DFT (PBEsol) predicts that ordered GaP0.4As0.6 (R3m, No. 160) has a formation enthalpy of -0.34 eV/atom.
DFT (PBE) gives CaIrO3 (Cmcm) (-0.5% biaxial strain in the (001) plane) a computed energy band gap of 0.00 eV. Experimentally, unstrained CaIrO3 (post-perovskite, Cmcm) has a band gap of 0.34 eV (resistivity).
DFT (PBEsol) predicts that Cd5O6Zn (P-3m1, No. 164) ((0001) biaxial strain, ε = +3%) has a cell length a of 3.366 Å, a lattice constant c of 15.62 Å, a D_calc of 7.842 g/cm^3, an average nearest-neighbor distance of 2.327 Å, a min. Zn–1NN distance of 2.230 Å and a first-shell Zn bond distance (max.) of 2.230 Å.
DFT-LDA predicts that Al3InN4 (Pm-3m) (remark: doubtful) has a hole effective mass mh* harmonically averaged over directions of 0.409 m0.
PBE+U gives BiO8V2Y (I-4m2, No. 119) a volume of 14.3 A^3/atom.
DFT (PBEsol) predicts that Sn (elemental tin) (Pm-3m, No. 221) has a DOS near EF (about ±0.4 eV) of 0.553 states/eV per atom.
r2SCAN meta-GGA gives ordered Hg0.5Zn0.5Se (P3m1, No. 156) (P = 1.5 GPa) a volume of 25.3 A^3/atom.
r2SCAN meta-GGA predicts that Hf2Si4TiZr (Pm, No. 6) ((010) biaxial strain, ε = +0.8%) has a cell length a of 5.240 Å, a cell parameter along the b axis of 3.717 Å, a lattice constant c of 6.885 Å, a D_calc of 7.533 g/cm^3, an average nearest-neighbor distance of 2.560 Å and a min. Si–1NN distance of 2.430 Å.
r2SCAN meta-GGA gives ordered Mg0.75Zn0.25Te (Cmmm, No. 65) (+1.5% axial strain in the [001] direction) a computed lowest direct bandgap of 0.648 eV.
GFN1-xTB (tight binding) predicts that MoSSe (P-6m2) (-0.8% uniaxial strain along [1-100]) (remark: doubtful: it relaxed to a cell whose proportions differ from the given one's by over 8%) has a computed energy band gap of 0.56 eV. In the lab, MoSSe (Janus 1H monolayer, P3m1) shows an optical gap of 1.75 eV (monolayer, 77 K, photoluminescence).
PBE0@PBE gives ordered Cd0.5Zn0.5S (Cm, No. 8) (at the lattice parameters of CdZnSe2) a computed lowest direct bandgap of 2.726 eV.
DFT-LDA predicts that hexagonal diamond elemental silicon has a computed energy band gap of 0.32 eV. In experiments on Si (P63/mmc), the band gap is 1.2 eV (4-layer polytype, optical transmission).
PET-OMAD-S (machine-learned potential) gives γ′-Co3Nb a volume of 11.6 A^3/atom.
PBE+D3(BJ) predicts that Sn3SSe5 (P3m1) (on the lattice of Pt3SSe5) has an average nearest-neighbor distance of 2.619 Å and an average Sn-site bond length (6 nearest neighbors) of 2.625 Å.
DFT (PBEsol) predicts that ordered HgS0.5Se0.5 (P3m1, No. 156) (remark: doubtful) has a c44 of 12.24 GPa, a Voigt-Reuss-Hill Poisson ratio ν_VRH of 0.380, a longitudinal sound velocity vl (polycrystalline) of 3.068 km/s, a polycrystalline transverse sound velocity of 1.351 km/s and an elastic-constant Debye temperature TD of 151.2 K.
DFT (PBE) predicts that Ba2O6SbTa (Fm-3m, No. 225) has a formation enthalpy of -2.53 eV/atom.
DFT (PBEsol) predicts that Pt6GeSi2 (P31m) has a volume of 14.7 A^3/atom.
DFT (PBEsol) gives FeCoPdRh (Pmmm) (on the lattice of FeCoPdNi) a net magnetic moment μ of 1.26 μB/atom.
rev-vdW-DF2 gives GaN (gallium mononitride) (P6_3/mmc, No. 194) (remark: doubtful: the result may have an error that comes from the set-up or the analysis) a c11 of 334.2 GPa and a c12 of 213.7 GPa.
r2SCAN meta-GGA gives Co3Rh (P-6m2, No. 187) a net magnetic moment μ of 1.54 μB/atom.
DFT (PBEsol) gives a sheet of PdTa2S4Se2 (remark: doubtful) an E_vac − EF of 5.38 eV.
PET-OMat-S (machine-learned potential) gives MnMoN2 (P6_3/mmc, No. 194) a volume of 9.3 A^3/atom.
mBJ predicts that α-trigermanium tetranitride has a computed energy band gap of 3.73 eV.
DFT-LDA predicts that Cu2InO4Sc (C2/m, No. 12) (remark: doubtful) has a hole effective mass mh* harmonically averaged over directions of 3.368 m0.